ZnCs2Si2P4 (space group C222, No. 21); r2SCAN+rVV10; ΔEf: -0.4 eV per atom
PtBe2 (space group Fddd), compare: mixture; RPBE against the same mixture; RPBE reaction energy for formation from the competing phases: -29 meV/atom
ReTlOCl4 (space group C2/m, No. 12); r2SCAN+rVV10; mean atomic volume: 23 Å^3/atom
FeO (space group C2/c); r2SCAN+U; ΔEf: -1.4 eV per atom [measured: FeO (Fm-3m): formation enthalpy -272 kJ/mol (powder, tabulated thermochemical value)]
Cd2B2O5 (cadmium pyroborate) (space group P-1, No. 2); HSE06; calculated VBM–CBM gap: 4.4 eV
TiGaZnN3 (space group R3m, No. 160); r2SCAN; magnetic moment: 0.0 μB per atom
α-cobalt orthosilicate; r2SCAN+U; calculated min. direct gap: 2.99 eV
double perovskite YSr2SbO6; HSE06; calculated min. direct gap: 5.85 eV
CrMnLiF6 (space group R3, No. 146); PBE; magnetic moment: 0.0 μB per atom [measured: CrMnLiF6 (phase not stated): saturation moment per atom 0.456 μB (4.2 K)]
PrPd7B (space group P4/nmm); r2SCAN+rVV10; density ρ: 10.67 g/cm3; decomposition energy (negative if stable): 14 meV/atom; Fermi-level density of states: 0.44 per eV per atom
GeAsH (space group P213, No. 198); r2SCAN; r2SCAN electronic dielectric constant: 8.74
A-site-ordered perovskite Fe4Cu3LuO12; r2SCAN+U; highest magnetic moment on any atom: 3.90 μB; saturation magnetic polarisation Js: 0.00 T; E(lowest non-FM order) − E(FM): -202 meV per magnetic atom
Au3NaRb2As2 (space group P21/m, No. 11); HSE06; calculated min. direct gap: 1.23 eV
GdNaCs2P2 (space group Ibam, No. 72); r2SCAN; bulk elastic modulus: 23 GPa
RuPtK2O6 (space group Imma, No. 74); r2SCAN; density ρ: 5.68 g/cm3; crystal binding energy relative to isolated atoms: 4.23 eV per atom; Fermi-level density of states: 0.157 per eV per atom
kesterite copper zinc germanium sulfide, temperature: 300, doping: 20; r2SCAN's bands with HSE06's correction to the gap (with spin-orbit coupling); calculated band gap with SOC (negative for band overlap): 1.90 eV